Computed values

VPtS4 (C2/m) was studied in HSE06+D3(BJ), where its largest spin moment on one atom equals 1.251 μB.
Within DFT-PBEsol, Si substituting for As in UAsSb (P4/nmm) (sublattice concentration 1/8) is found to have a substitution energy of 1.43 eV.
Within DFT-HSE06, Cl substituting for F in Li4HF3 (Pm-3m) (1 in 12) is found to have a calculated widest gap near the Fermi level of 7.957 eV and a calculated gap between filled and empty levels of 7.957 eV.
Zr substituting for Hf in Hf2NbPd9 (P4/mmm) (1 in 4) was studied in PBEsol+DMFT, where its largest lasting moment of a d shell in the paramagnet equals 0.718 μB and its largest instantaneous moment of a d shell equals 1.868 μB.
Te substituting for Cl in Ag2ClF2 (Fddd) (sublattice concentration 1/6) was studied in DFT-r2SCAN, where its lattice constant a equals 7.887 Å, its lattice constant b equals 9.089 Å, its lattice constant c equals 9.501 Å, its mean distance from the doped site to its 2 nearest neighbours equals 2.646 Å and its change in volume per atom equals 1.222 %.
Al substituting for Pb (next to 3 Se) in PbCdSeTe (P1) (sublattice concentration 1/9) was studied in rVV10 (remark: doubtful), where its substitution energy equals 0.02 eV.
A (110)-oriented surface of Hf3SiN (Cmcm) (9.6-Å-thick slab) was studied in DFT-HSE06, where its density of states within about 0.2 eV of the Fermi level equals 0.416 states/eV per atom.
YCuOSe (P4/nmm) was studied in mBEEF, where its hole mass (harmonic mean over directions) equals 0.718 m_e.
Within DFT-PBEsol, a (110)-oriented surface of AgCu3 (P4/mmm) (7.6-Å-thick slab) is found to have a surface energy of 1.48 J/m².
Within DFT-r2SCAN, Fe2Co (P-6m2) is found to have a density of states within about 0.4 eV of the Fermi level of 1.570 states/eV per atom.
Within DFT-HSE06, Ir4Ni5 (I4/mmm) is found to have a calculated band gap of 0.00 eV.
Sn substituting for Ga (site 2 of 3) in MgLa2Zn3Ga4 (C222) (1 in 12) was studied in DFT-HSE06, where its density of states within about 0.4 eV of the Fermi level equals 0.267 states/eV per atom.
Within rMS-RPBEl, chalcopyrite CuInS2 (I-42d) (remark: doubtful: it includes the strain energy of another functional's geometry) is found to have a formation energy of -0.37 eV per atom. Experimentally, CuInS2 (I-42d) has a formation enthalpy of -221.7 kJ/mol.
A (100)-oriented surface of Al3B2As5 (Imm2) (3.7-Å-thick slab) was studied in DFT-HSE06, where its calculated smallest direct gap equals 2.158 eV.
A neutral native Pd interstitial in K2PdS2 (Cmc21) (30-atom simulation cell, with respect to the elemental phases) was studied in DFT-PBEsol, where its formation energy equals 1.09 eV.
A (100)-oriented surface of Sr4BiTe2Br (I4/mmm) (13.2-Å-thick slab) was studied in AM05, where its ionization energy equals 3.37 eV.
The (110) surface of CaY2Au2CuIn3 (Amm2) (7.1 Å film) was studied in DFT (LDA) (remark: doubtful: it includes the strain energy of another functional's geometry), where its surface energy equals 1.46 J/m².
Within DFT-r2SCAN, Yb2OS2 (P21/c) is found to have a volume of 18.1 Å³ per atom.
Within DFT-PBEsol, a neutral Mn vacancy in Yb2MnSe4 (Fd-3m) (28-atom cell) (remark: doubtful) is found to have a density of states within about 0.4 eV of the Fermi level of 2.571 states/eV per atom, a spin polarisation near the Fermi level of 54.86 % and a net spin moment of the cell of 7.018 μB.
Within r²SCAN+SOC, the (11-20) surface of LaHfAu2Ga2 (P-6m2) (4.4 Å film) is found to have a density of states within about 0.2 eV of the Fermi level of 1.074 states/eV per atom.
Within DFT-r2SCAN, a neutral P monovacancy (7-fold site) in Mg3Cu2Zn2P4 (P-3m1) (supercell of 33 atoms) is found to have a mean outward shift of the defect site's first shell of neighbours of -0.107 Å and a largest shift of a host atom of 0.416 Å.
Hg substituting for Al (next to 7 Al and 5 W) in W2MoAl8 (C2/m) (sublattice concentration 1/24) was studied in DFT-HSE06 (remark: doubtful: the average over energy may be far from the value at the Fermi level itself, and can even change the other way), where its density of states within about 0.4 eV of the Fermi level equals 0.134 states/eV per atom.
Within r²SCAN+SOC, neutral Ru on the W site in Ta3NbW2Ru2 (Pmm2) (32-atom simulation cell, with respect to the elemental phases) (remark: doubtful: it includes the strain energy of another functional's geometry) is found to have a formation energy of -0.40 eV.
A (001)-oriented surface of Sc6Ru5Ge (Immm) (13.5-Å-thick slab) was studied in DFT-HSE06 (remark: doubtful), where its density of states within about 0.2 eV of the Fermi level equals 0.488 states/eV per atom.
Within TM, the (110) surface of Y4AuAl3 (P4/mmm) (10.1 Å film) (remark: doubtful: it includes the strain energy of another functional's geometry) is found to have a surface energy of 1.32 J/m².
Within DFT-HSE06, S substituting for P in Al5PSb4 (Cm) (sublattice concentration 1/5) is found to have a calculated widest gap near the Fermi level of 1.062 eV and a calculated gap between filled and empty levels of 0.000 eV.
Neutral La on the Pt site in LaPt (Cmcm) (supercell of 24 atoms) was studied in OFR2, where its density of states within about 0.4 eV of the Fermi level equals 0.781 states/eV per atom.
Within DFT-HSE06, ScPd6Pb2 (P-62m) is found to have a calculated band gap of 0.00 eV.
Within PET-OMAD-S (machine-learned potential), YTe2 (P4/nmm) is found to have a volume of 28.0 Å³ per atom.
CaCo4Sn6 (I-42m) was studied in DFT-PBEsol (remark: without LO-TO splitting), where its highest zone-center phonon equals 277 cm⁻¹.
Within PET-OMAD-S (machine-learned potential), a (010)-oriented surface of La6NSe3S2 (C2/m) (18.4-Å-thick slab) is found to have a surface energy of 0.73 J/m².
Within DFT-r2SCAN, Fe3Co4 (Fmmm) is found to have a density of states within about 0.4 eV of the Fermi level of 0.735 states/eV per atom, a spin polarisation near the Fermi level of -63.68 % and a largest spin moment on one atom of 2.897 μB.